L12 YAl3 in Pm-3m / GGA-PBE / volumetric mass density 3.65 g/cm^3 / ΔE vs. competing phases 16 meV atom⁻¹ / energy of cohesion 4.05 eV atom⁻¹ / density of states at the Fermi level 0.32 per eV per atom [measured: YAl3 (hexagonal, high-temperature): density = 3.6 g/cm³]
wollastonite-1A (calcium metasilicate) / r²SCAN (remark: without LO-TO splitting) / top zone-centre optical mode 1070 cm^-1
rock salt thorium monosulfide / r2SCAN+rVV10 / net magnetization 0.00 μ_B/atom
trigonal SrGeTeO6 in No. 149 / a calculation of effective masses (r2SCAN on HSE06's structure, without spin-orbit coupling) / average hole effective mass 8.13 m0 / electron density-of-states effective mass 0.48 m0 / electron effective mass in the lightest direction 0.43 m0 / maximum directional electron effective mass 0.65 m0 / energy of the next band above the CBM at the same k-point, relative to the CBM 2.92 eV / m*_DOS,h 19.17 m0
monoclinic Rb6Cd8O11 in No. 15, temperature: 300 / r²SCAN / four-phonon scattering fraction for heat-carrying modes at room temperature from the Boltzmann transport equation with r2SCAN 14 % / phonon mean free path at 50% cumulative lattice thermal conductivity at room temperature (BTE, r2SCAN) 5.6 nm
K2MgBeF6 in Fm-3m / r²SCAN / ΔH_f -3.36 eV atom⁻¹
SnH2B2O5 in Cm, wavelength: 1064 / crystal optics for second-harmonic generation (r2SCAN+rVV10's bands, shifted to HSE06's gap) / Δn at 1064 nm 0.045 / short-wavelength phase-matching limit of the SHG output 433 nm
rhombohedral potassium iodate / HSE / average volume per atom 18.5 Å^3/atom [measured: KIO3 (P1): volume = 17.76 Å³/atom (diffraction)]
BaAg2GaAs in I4mm / DFT-LDA / ΔH_f -0.49 eV atom⁻¹
orthorhombic LiMg4In in No. 65 / GGA-PBEsol / electron-phonon resistivity at room temperature along the direction of highest conductivity 7.94 micro-ohm cm / electrical resistivity anisotropy ratio (max/min) 1.06 / electron-phonon resistivity at 77 K in the Ziman approximation 1.33 micro-ohm cm / temperature coefficient of the phonon-limited resistivity at room temperature 0.36 % per K / Drude scattering time τ at room temperature 13.7 fs / PBEsol plasma energy 6.63 eV
cubic Pd6Ga2C in No. 225 / GGA-PBEsol / average volume per atom 13.8 Å^3/atom
rhombohedral Hg2InNbF6 in No. 146 / r²SCAN / volumetric mass density 6.06 g/cm^3 / ΔE vs. competing phases 27 meV atom⁻¹ / energy of cohesion 3.89 eV atom⁻¹